DFT results

| Crystal | Symmetry | Case | Method | Remark | Result | expt. |
|---|---|---|---|---|---|---|
| B2 PdAl | - | - | r²SCAN | - | compression modulus 172 GPa | - |
| GaAlNP | Pmm2 | - | PBEsol | - | lattice parameter a 3.488 Å; unit-cell parameter b 3.530 Å; cell length c 4.895 Å; crystal density 3.903 g/cm³; average nearest-neighbor distance ⟨d_NN⟩ 2.063 Å; smallest first-neighbour distance of gallium 2.062 Å | - |
| Al₄PAs₃ | I4̄2m | - | r²SCAN | - | mean atomic volume 22.2 Å³/atom | - |
| HfTi₅N₆ | P2/m | -2.4% biaxial strain in the (001) plane | PET-OMat-S (machine-learned potential) | - | mean atomic volume 9.7 Å³/atom | - |
| Ca₂ScNbO₆ | I4/m | - | HSE06 | - | calculated minimum direct band gap 4.741 eV | - |
| PdAg₂Cu₃Sn₂ | Pm | -2.4% uniaxial strain along [100], other dimensions held | PBE | - | average nearest-neighbor distance ⟨d_NN⟩ 2.749 Å; smallest first-neighbour distance of palladium 2.774 Å; maximum first-shell bond length around palladium 2.969 Å | - |
| lithium hexafluoroarsenate(V) | R3̄ | +1.12% shear strain between [11-20] and [1-100] | PBEsol | - | average nearest-neighbor distance ⟨d_NN⟩ 1.803 Å; smallest first-neighbour distance of fluorine 1.770 Å; maximum first-shell bond length around fluorine 1.771 Å | - |
| Hg3PO4I | P213 | - | SevenNet-0+D3(BJ) (machine-learned potential) | without LO-TO splitting | highest Γ-point phonon frequency 881 cm⁻¹ | - |
| Li₆CSe | P6̄m2 | at 6 GPa | PBE+D3(BJ) | - | mean density of states in a window of roughly ±0.2 eV centred on E_F 0.100 states/eV per atom | - |
| Ge₂SSe | Pmn2₁ | - | mBJ | - | calculated electronic band gap 1.43 eV | Ge2SSe (alloy, Pnma): band gap 1.28 eV (optical absorption) |
| kyawthuite (bismuth antimonate) | - | - | PBEsol | - | calculated electronic band gap 2.69 eV | - |
| Cd₃Mg₄O₇ | Imm2 | +1% uniaxial strain along [010], other dimensions held | mBJ | - | harmonic average of the effective mass of holes over crystal directions 1.800 m_e | - |
| delta1-molybdenum mononitride | - | +2.4% biaxial strain in the (0001) plane | vdW-DF-cx | - | lowest optical phonon frequency at Γ (imaginary shown as negative) 466.5 cm⁻¹ | - |
| CdMnCl4 | - | sheet, +2% uniaxial strain in its plane, at right angles to a shortest lattice vector | PBE | - | electron affinity (EA) 4.27 eV | - |
| Ge₄SSeTe₂ | Pm | -2.4% biaxial strain in the (001) plane | optB88-vdW | - | calculated electronic band gap 0.15 eV | - |
| IrNi2Cu2 | I4/mmm | - | r²SCAN | doubtful: it includes the strain energy of another functional's geometry | E_form 0.15 eV atom⁻¹ | - |
| alpha-quartz silicon dioxide | P3₂21 | +1.5% biaxial strain in the (11-20) plane, other dimensions held | PBE+D3(BJ) | - | electron effective mass 0.50 m_e | SiO2 (amorphous): electron mass 0.5 m_e (film, tunnelling effective mass, thermally grown thin oxide, Fowler-Nordheim tunnelling) |
| InHgO | P4/mmm | - | SevenNet-l3i5 (machine-learned potential) | doubtful: it relaxed to a cell whose proportions differ from the given one's by over 8%; without LO-TO splitting | highest Γ-point phonon frequency 284 cm⁻¹ | - |
| AgCuO | Cmme | +1% uniaxial strain along [001] | PBEsol | doubtful | unit-cell parameter b 7.518 Å; cell length c 3.957 Å | - |
| KMgSb | P4/nmm | - | PW91 | - | mean atomic volume 32.6 Å³/atom | volume 31.65 Å³/atom (diffraction) |
| Sc₂TaNbO₈ | P2 | - | PBEsol | - | electron effective mass 1.96 m_e | - |
| Sn₂SbIn | Fm3̄m | - | PBE | - | mean atomic volume 28.1 Å³/atom | - |
| GaAlAs₂ | P3m1 | -0.8% biaxial strain in the (0001) plane | GFN1-xTB (tight binding) | - | lowest optical phonon frequency at Γ (imaginary shown as negative) 42.56 cm⁻¹ | - |
| Au4MnO4 | I-42m | +0.75% uniaxial strain along [001] | PBE | - | mean atomic volume 16.4 Å³/atom | - |
| wurtzite gallium(III) phosphide | - | -1.5% biaxial strain in the (0001) plane | LDA | - | mean atomic volume 19.6 Å³/atom | unstrained GaP (F-43m): volume 20.24 Å³/atom (diffraction) |
| Y2GaInN4 | I-4m2 | - | PBEsol | - | electron effective mass 0.21 m_e | - |
| Eu₆Ru₁₂PdZn₄ | Im3̄m | - | PBE+U | - | mean atomic volume 18.8 Å³/atom | - |
| Al4TeSe2S | P3m1 | - | PBE+D3(BJ) | - | mean atomic volume 25.1 Å³/atom | - |
| Cu₂In₃ | C2/m | at 5 GPa | r²SCAN | - | mean density of states in a window of roughly ±0.2 eV centred on E_F 0.321 states/eV per atom | - |
| Au₂CuSn | P3m1 | - | PET-OMat-S (machine-learned potential) | - | mean atomic volume 19.1 Å³/atom | - |
| KNbSe3 | R3m | - | LDA | without LO-TO splitting | highest Γ-point phonon frequency 253 cm⁻¹ | - |
| In₅GaN₆ | P3m1 | +1% uniaxial strain along [0001], other dimensions held | PBE | - | average nearest-neighbor distance ⟨d_NN⟩ 2.132 Å; smallest first-neighbour distance of indium 2.167 Å; maximum first-shell bond length around indium 2.218 Å | - |